Calculated properties

Formula; Symmetry; System; measured; Functional; Result
NaSc(SeO3)2; Pnma; on the r2SCAN structure; optical gap 5.5 eV (298 K, UV-vis diffuse reflectance); HISS; calculated direct band gap 6.07 eV
RbCuZrSe3; Cmcm, orthorhombic; -; a = 3.895 Å (single crystal, 293 K, single-crystal X-ray diffraction, on the paper's own axes); LAK; "cell parameter a 3.974 Å; b-axis lattice constant 15.344 Å; lattice parameter c 10.349 Å"
Ca3ZrSi2O9; P2_1/c, monoclinic; -; -; PBE+D3; formation energy from the elements -3.21 eV atom⁻¹
CsErZnTe3; Cmcm, orthorhombic; -; a = 4.36, b = 16.706, c = 11.534 Å (153 K, diffraction, on the paper's own axes); LDA; "cell parameter a 4.266 Å; b-axis lattice constant 16.352 Å; lattice parameter c 11.284 Å"